Calculated properties

GaP2O2N3 in Pbam, (010) surface by DFT (r2SCAN) -> surface energy 0.70 J/m²
Ag2HgSnTeS3 in Cm by r²SCAN+rVV10 -> formation energy -0.24 eV per atom
Ru2TaSn in I4/mmm, (102) slab by DFT (r2SCAN) -> surface energy 2.02 J/m²
Ta2IrC2 in I4/mmm by DFT (PBEsol) -> bulk modulus 321 GPa
SrLa16Au24Al7 in Cm by DFT (r2SCAN) -> volume 24.5 Å³ per atom
LuZrBi2 in P-3m1 by r²SCAN+rVV10 -> formation energy -0.66 eV per atom
SrMnO4 in P2_1/c by r²SCAN+U -> formation energy -2.02 eV per atom
CsTe2O6 in R-3m, (01-15) surface by DFT (r2SCAN) (remark: may be polar) -> surface energy 0.73 J/m²
Pd16B3 in C2/c, (010) slab by DFT (r2SCAN) -> surface energy 1.59 J/m²
Mn2Co5Ir13 in P3m1 by DFT (r2SCAN) (remark: the magnetic order is undecided) -> largest atomic moment 3.41 μB, magnetisation 0.54 T, size of the spin polarisation at Fermi level 2 %, lead of parallel spins over the best other order -22 meV per magnetic atom
ordered Hf0.5Ti0.5Fe in P4/mmm by DFT (PBEsol) -> density 10.26 g/cm³, energy above competing phases 44 meV/atom, states at Fermi level 0.33 per eV per atom
Cs11La13N2Se3S20 in P1 by DFT (r2SCAN) -> bulk modulus 39 GPa
MoTeO6 in Pc by r²SCAN+U -> density 5.49 g/cm³
PdIn in Pm-3m by DFT-LDA -> shear modulus 36 GPa, Young's modulus 100 GPa
YZr4N6 in Cmcm by DFT (r2SCAN) -> bulk modulus 217 GPa
BaMoO4 in Pna2_1 by r²SCAN+U (remark: without LO-TO splitting) -> highest zone-center phonon 919 cm⁻¹; vs experiment: BaMoO4 (I41/a): highest zone-centre phonon 892 cm⁻¹ (spontaneous Raman)